Q: What does rSCAN give for In6GeS (P-6m2)?
A: The calculated band gap Eg is 0.00 eV.

Task: estimate the WC result for Li4AsI (I4/mmm).
Answer: calculated band gap Eg 0.00 eV

Task: estimate the DFT-PBE result for thortveitite-type magnesium pyroarsenate (C2/m).
Answer: calculated band gap Eg 2.82 eV

Task: estimate the HSEsol result for cubic gallium(III) nitride.
Answer: calculated band gap Eg 2.75 eV
When it is measured, the band gap is 3.23 eV (zincblende, direct, modulated photoreflectance).

Q: What does DFT (r2SCAN) give for NbWCN (P3m1) (+1.5% isotropic strain within the (0001) plane)?
A: The calculated band gap Eg is 0.00 eV.

Task: estimate the DFT (r2SCAN) result for TaNbCo4 (F-43m).
Answer: calculated band gap Eg 0.00 eV

Task: estimate the HSE06@PBE result for YIn2N3 (Immm) ((001)-plane biaxial strain: +1.6%, cell clamped out of plane).
Answer: calculated band gap Eg 0.93 eV

Q: What does WC give for zinc silicon nitride (R3m)?
A: The calculated band gap Eg is 0.70 eV.

Task: estimate the DFT-PBEsol result for TiVMnFe (P4mm) (at p = 10 GPa).
Answer: calculated band gap Eg 0.00 eV

Q: What does PBE0@PBE give for t-hafnium dioxide (at p = 4 GPa)?
A: The calculated band gap Eg is 7.21 eV.
Experimentally, HfO2 (phase not stated) at ambient pressure has a band gap of 5.8 eV.

Task: estimate the HSEsol result for a 2D form of hafnium diselenide (fixed HfS2 cell).
Answer: calculated band gap Eg 0.83 eV

Q: What does RPBE give for La2RuAlO6 (P4/mmm) (at p = 6 GPa)?
A: The calculated band gap Eg is 0.00 eV.

Q: What does revTPSS give for Ag2HgGe (F-43m)?
A: The calculated band gap Eg is 0.00 eV.

Task: estimate the DFT (r2SCAN) result for a 2D form of germanium diselenide (strained +3.2% along both in-plane axes).
Answer: calculated band gap Eg 0.37 eV

Task: estimate the TPSS result for Mg3ZnO4 (C2/c).
Answer: calculated band gap Eg 3.15 eV

Q: What does DFT-PBEsol give for CuVOTe (P4/nmm) (-0.5% isotropic strain within the (001) plane)?
A: The calculated band gap Eg is 0.00 eV.

Q: What does DFT-PBEsol give for CsAuTe (Pmma) (-1.2% biaxial strain in the (001) plane)?
A: The calculated band gap Eg is 1.01 eV.

Q: What does HSE06@PBE give for tantalum(V) oxide (Cmmm)?
A: The calculated band gap Eg is 3.97 eV.
Measurements on Ta2O5 (phase not stated) find a band gap of 3.9 eV.

Q: What does PBE0@PBE give for SnGeO4 (P321) (at p = 2 GPa)?
A: The calculated band gap Eg is 4.66 eV.

Task: estimate the hybrid DFT (HSE06) result for SnPbO2 (P4mm) (-3% isotropic strain within the (001) plane).
Answer: calculated band gap Eg 0.68 eV

Q: What does SCAN give for GeSi3O8 (C2) (+1.2% isotropic strain within the (001) plane)?
A: The calculated band gap Eg is 5.39 eV.

Q: What does WC give for stannic oxide (Fd-3m)?
A: The calculated band gap Eg is 1.41 eV.
Measurements on SnO2 (P42/mnm) find a band gap of 3.5 eV (n-type electrode).

Task: estimate the DFT-PBE result for GeSi2O6 (C222) (+1.6% biaxial strain in the (001) plane).
Answer: calculated band gap Eg 4.64 eV

Task: estimate the GW (G0W0@PBE) result for rutile-type CaBr2 (P42/mnm) (+2% uniaxial strain along [110]).
Answer: calculated band gap Eg 6.76 eV

Q: What does DFT-PBE give for Cd2SeSO8 (Amm2) ((001)-plane biaxial strain: +1.6%, cell clamped out of plane)?
A: The calculated band gap Eg is 1.99 eV.

Q: What does GW (G0W0@PBE) give for rutile germanium oxide (P42/mnm)?
A: The calculated band gap Eg is 3.32 eV.
In experiments on it, the band gap is 4.6 eV (rutile).

Q: What does revPBE give for NbTaC2 (P4/mmm)?
A: The calculated band gap Eg is 0.00 eV.

Task: estimate the PBE0 result for rock-salt RbCl (Fm-3m) (at 1 GPa).
Answer: calculated band gap Eg 7.17 eV
In experiments on RbCl (rocksalt, Fm-3m) at ambient pressure, the band gap is 8.2 eV (80 K, direct, Γ15(3/2)-Γ1 interband threshold, optical absorption).

Task: estimate the GW (G0W0@PBE) result for TaVO5 (Pm) (at p = 4.5 GPa).
Answer: calculated band gap Eg 2.36 eV

Task: estimate the DFT (r2SCAN) result for CdZnS2 (P3m1).
Answer: calculated band gap Eg 1.96 eV

Task: estimate the DFT (r2SCAN) result for O3-NaRhO2 (R-3m) (+0.75% isotropic strain within the (0001) plane).
Answer: calculated band gap Eg 1.62 eV
In the lab, unstrained NaRhO2 (R-3m) shows a band gap of 1.8 eV (298 K, UV-vis diffuse reflectance).

Task: estimate the DFT-PBE result for PdNiSi2 (Pmm2) (-1.5% uniaxial strain along [001]) (remark: doubtful).
Answer: calculated band gap Eg 0.00 eV